Calculated properties

Within optPBE-vdW, the Hf-W-Mn compound Hf$_{2}$W$_{3}$Mn (R$\bar{3}$m) is found to have a ΔH$_{f}$ of -0.2 eV/atom.
CdHg$_{2}$SeTe$_{2}$ (I$\bar{4}$m2) was studied in HSE06, where its ΔH$_{f}$ equals -0.4 eV/atom.
cesium potassium gold chloride (CsK$_{3}$AuCl$_{3}$) (Pm$\bar{3}$m) ((111) in-plane biaxial strain of -3%) was studied in r2SCAN (remark: without LO-TO splitting), where its highest phonon wavenumber at q = 0 (without LO–TO splitting) equals 170 cm-1.
Ti3Cu2Zn (P4/mmm) was studied in r2SCAN, where its total magnetic moment per atom equals 0.4 μB per atom.
Within r2SCAN, the Y-Au-Sn compound Y$_{2}$Au$_{2}$Sn (Immm) is found to have a mean atomic volume of 24 Å³ per atom.
MnSc$_{2}$S$_{2}$Se$_{2}$ (P1) was studied in PBEsol, where its mean atomic volume equals 25 Å³ per atom.
Within LDA, beta-PbO2 (P42/mnm) (remark: without LO-TO splitting) is found to have a highest phonon wavenumber at q = 0 (without LO–TO splitting) of 639 cm-1. As measured, it has a highest zone-centre phonon of 653 cm⁻¹ (Raman).
Li$_{3}$Sc$_{3}$Ag$_{3}$Al$_{2}$Ga (Imm2) ((001) in-plane biaxial strain of +0.5%) was studied in AM05, where its calculated band-gap energy equals 0.0 eV.
Ca$_{2}$P$_{2}$O$_{7}$ (C2/m) was studied in HSE06, where its calculated band-gap energy equals 7.2 eV. When Ca2P2O7 (phase not stated) is measured, the optical gap is 8.3 eV.
Be$_{2}$Ge$_{2}$P$_{3}$Sb (C2) was studied in r2SCAN, where its hole effective mass m$_{h}$* harmonically averaged over directions equals 0.207 m_0.
tungsten titanium molybdenum telluride (W$_{2}$TiMoTe$_{8}$) (P$\bar{6}$m2) (under uniaxial strain of +1.5% in the [11$\bar{2}$0] direction, other dimensions fixed) was studied in r2SCAN+SOC, where its electronic density of states near the Fermi level (within about 0.4 eV) equals 0.215 states/eV per atom.
Within PET-OMat-S (machine-learned potential), the Zr-V-Al compound Zr$_{2}$VAl$_{3}$ (R$\bar{3}$m) is found to have a frequency of the lowest Γ-point optical mode (negative values denote imaginary frequencies) of 113.9 cm-1.
Cd2Hg3S5 (R3m) was studied in r2SCAN, where its mean atomic volume equals 26 Å³ per atom.
Within PBEsol, the Zr-W compound Zr$_{4}$W (I4/m) is found to have a mean atomic volume of 21 Å³ per atom.
Zn$_{2}$Mg$_{2}$SeTe$_{3}$ (R3m) was studied in r2SCAN, where its density equals 4.541 g/cm^3, its mean nearest-neighbour (NN) spacing equals 2.622 Å, its a-axis lattice constant equals 4.353 Å, its cell length c equals 42.86 Å and its mean distance d$_{avg}$ of the 4 nearest atoms from the Zn site equals 2.635 Å.
Within PET-MAD-S 1.6 (machine-learned potential), Hf$_{4}$AlAsN$_{2}$ (P$\bar{6}$m2) (remark: without LO-TO splitting) is found to have a highest phonon wavenumber at q = 0 (without LO–TO splitting) of 505 cm-1.